First-principles data

compound  symmetry  functional  remark  result  measured
Pb2Nb2O15Se4  C2/c  vdW-DF2  -  lattice constant a 27.356 Å; lattice constant b 7.217 Å; lattice constant c 7.899 Å; cell angle β 94.03 degrees  -
ferrous metasilicate orthopyroxene  -  r2SCAN  -  lattice constant a 5.242 Å; lattice constant b 18.509 Å; lattice constant c 9.027 Å  a = 5.236 Å (293 K, powder X-ray diffraction, on the paper's own axes)
roaldite (tetrairon nitride)  -  optB88-vdW  -  lattice constant a 3.782 Å  a = 3.797 Å (γ' (cubic))
RbSc(SeO3)2  P63mc  rVV10  -  lattice constant a 5.700 Å; lattice constant c 11.815 Å  a = 5.593, c = 12.233 Å (298 K, diffraction)
vacancy-ordered double perovskite cesium tellurium iodide  -  vdW-DF2  -  lattice constant a 12.140 Å  a = 11.72 Å (cubic)
antigorite (Mg48Si34O147H62)  -  PBEsol  it relaxed far from the starting structure  lattice constant a 7.240 Å; lattice constant b 9.256 Å; lattice constant c 43.487 Å; cell angle β 91.02 degrees  -
V2ZnBa2O8  P2_1/c  r2SCAN+rVV10  -  lattice constant a 7.867 Å; lattice constant b 16.093 Å; lattice constant c 6.131 Å; cell angle β 90.46 degrees  -
Y5Pb3  P63/mcm  revPBE  -  lattice constant a 9.131 Å; lattice constant c 6.712 Å  -
cesium silver bismuth bromide (Cs2AgBiBr6)  Fm-3m  rVV10  -  lattice constant a 11.375 Å  a = 11.27 Å (cubic double perovskite, single crystal, single-crystal X-ray diffraction)
ZnLi2Ge  F-43m  r2SCAN  -  lattice constant a 6.100 Å  a = 6.114 Å (diffraction)
zincblende indium phosphide  F-43m  r2SCAN  -  lattice constant a 5.907 Å  a = 5.869 Å (zincblende, table headed low temperature)
LaTe3  Cmcm  revPBE  it relaxed far from the starting structure  lattice constant a 4.467 Å; lattice constant b 32.964 Å; lattice constant c 4.460 Å  a = 4.404, c = 4.421 Å (single crystal, synchrotron X-ray diffraction, on the paper's own axes)